Calculated properties

| formula | symmetry | system | functional | remark | highest phonon wavenumber at q = 0 (without LO–TO splitting) [cm^-1] | experimental value |
|---|---|---|---|---|---|---|
| Ag₃CoC₆N₆ | P-31m | - | PBEsol | without LO-TO splitting | 2257 | highest zone-centre phonon 2205 cm⁻¹ (80 K, Raman spectroscopy) |
| CdLiKS₂ | I-4m2 | - | PBEsol | without LO-TO splitting | 348 | - |
| Zn₂Pt₂Rh₂NbTa | C222 | - | SevenNet-l3i5 (machine-learned potential) | without LO-TO splitting | 205 | - |
| Fr2AsCl5 | I4mm | +1.5% biaxial strain in the (001) plane, other dimensions held | r2SCAN | without LO-TO splitting | 365 | - |
| Cu₃Ag₂Co₃ | P3m1 | - | r2SCAN | without LO-TO splitting | 290 | - |
| Zr3S3Se2Te | P3m1 | - | LDA | without LO-TO splitting | 335 | - |
| RhLa₂ | Fm-3m | - | HSE06 | without LO-TO splitting | 92 | - |
| Al₂Ga₄P₅Sb | P3m1 | - | PET-OMat-S (machine-learned potential) | without LO-TO splitting | 428 | - |
| gamma-GaSe | R3m | under uniaxial strain of +2% in the [1-100] direction, other dimensions fixed | SevenNet-l3i5+D3(BJ) (machine-learned potential) | without LO-TO splitting | 281 | unstrained GaSe (γ, R3m): highest zone-centre phonon 307.4 cm⁻¹ (single crystal, 298 K, A1 mode, Raman scattering) |
| Bi₃GaHf₂ | P-4m2 | biaxially strained by -4.5% in the (001) plane, cell otherwise fixed | PBEsol | without LO-TO splitting | 219 | - |
| BiIn₂Au₂Sb | P-4m2 | +3% equibiaxial strain in (001) | PBEsol | without LO-TO splitting | 132 | - |
| Pd₃VTi₂Ge₃ | Amm2 | - | PET-OMAD-S (machine-learned potential) | not the ground state; without LO-TO splitting | 270 | - |